compound & symmetry & system & functional & V/N [Å^3/atom] & experimental value \\
\hline
Y3IrAg2 & P-3m1 & - & r2SCAN & 22 & - \\
AlScIrPt & F-43m & - & r²SCAN+rVV10 & 15 & - \\
ZrGe & Cmcm & - & PBEsol & 18 & - \\
Hf$_{3}$Sn$_{2}$SSe$_{9}$ & P3m1, no. 156 & - & r²SCAN+rVV10+SOC & 25 & - \\
CsLiGeF6 & P312 & -3% biaxial strain in the (0001) plane & r²SCAN+rVV10 & 16 & - \\
Ge$_{13}$C & I$\bar{4}$m2, no. 119 & (001) biaxial strain, ε = +1% & HISS & 21 & - \\
Cs2LiAlCl6 & Fm-3m & +0.75% biaxial strain in the (111) plane & PBEsol & 25 & - \\
Ba4P2O & Cmce & - & r²SCAN+SOC & 32 & - \\
LiC$_{2}$O$_{2}$ & C2/m, no. 12 & - & PBEsol & 11 & - \\
Ir & - & (111) biaxial strain, ε = -0.8% & PET-OMAD-S (machine-learned potential) & 14 & unstrained Ir (Fm-3m): volume = 14.15 Å³/atom (diffraction) \\
CaLaZnNbO6 & P1 & - & HISS+SOC & 12 & - \\
ZnBeSi$_{2}$As$_{4}$ & I$\bar{4}$, no. 82 & - & PBEsol+D3 & 20 & - \\
Pb$_{2}$GeSn & P3m1, no. 156 & (0001) biaxial strain, ε = -2.4% & AM05 & 34 & - \\
Ca$_{2}$MnAg$_{3}$Ge$_{4}$ & C222, no. 21 & - & SevenNet-l3i5 (machine-learned potential) & 20 & - \\
Ga2AlB3N2P4 & Cm & +0.75% biaxial strain in the (001) plane & PET-OMAD-S (machine-learned potential) & 13 & - \\
AuAg & P$\bar{6}$m2, no. 187 & - & vdW-DF3-opt1 & 17 & - \\
K2NiF4-type Rb$_{2}$ZnF$_{4}$ & - & - & PET-MAD-S 1.6 (machine-learned potential) & 17 & - \\
Hf2ZnN & R-3m & +1.2% biaxial strain in the (0001) plane & r²SCAN+D3(BJ)-ATM & 15 & - \\
KRbH$_{2}$I$_{4}$ & I422, no. 97 & - & PBEsol & 35 & - \\
CdZnPb$_{2}$As$_{4}$ & I$\bar{4}$, no. 82 & - & PET-OMAD-S (machine-learned potential) & 28 & - \\
Rb$_{2}$NaTcO$_{4}$ & I$\bar{4}$, no. 82 & - & PBEsol & 18 & - \\
Ta2Hf2MoP5 & P-6m2 & - & r2SCAN & 16 & - \\
Al$_{4}$NP$_{2}$Bi & P$\bar{4}$m2, no. 115 & - & r2SCAN & 20 & - \\
InGa$_{2}$AlP$_{4}$ & Pm, no. 6 & - & PBEsol & 21 & - \\